Calculated properties

Within r²SCAN+rVV10, molybdenum trioxide [#63] (+0.5% uniaxial strain along [010]) is found to have a volume of 12.3 Å³ per atom. Measurements on unstrained MoO3 (Pnma) find a volume of 12.69 Å³/atom (diffraction). selenium [#20] was studied in r²SCAN+D3(BJ) (remark: doubtful: it relaxed to a cell whose proportions differ from the given one's by over 8%), where its volume equals 29.4 Å³ per atom. As measured, Se (P21/c) has a volume of 29.25 Å³/atom (150 K, diffraction). Ir7In [#225] was studied in SevenNet-0 (machine-learned potential), where its volume equals 15.1 Å³ per atom. Within r²SCAN, C7Si5 [#6] is found to have a volume of 9.4 Å³ per atom. Within HSEsol, Pd2InPb3 [#42] is found to have a volume of 21.8 Å³ per atom. Within LDA, Ba2PtNiSb2 [#187] is found to have a volume of 27.2 Å³ per atom. Within LDA, yttrium(III) selenide [#164] is found to have a volume of 24.9 Å³ per atom. Within r²SCAN, Ir3NiGa2 [#164] is found to have a volume of 13.4 Å³ per atom. ordered SnS0.4Se1.6 [#12] was studied in r²SCAN+rVV10, where its volume equals 25.8 Å³ per atom. Ti5In11 [#99] was studied in OFR2, where its volume equals 20.1 Å³ per atom. Within PET-MAD-S 1.6 (machine-learned potential), Ag2VPO6 [C2/m] (+2% biaxial strain in the (100) plane) is found to have a volume of 12.6 Å³ per atom. In the lab, unstrained Ag2VPO6 (C2/m) shows a volume of 12.33 Å³/atom (diffraction). orthorhombic Sb2Se3 [Pnma] was studied in vdW-DF3-opt2, where its volume equals 27.5 Å³ per atom. In experiments on it, the volume is 27.09 Å³/atom (diffraction).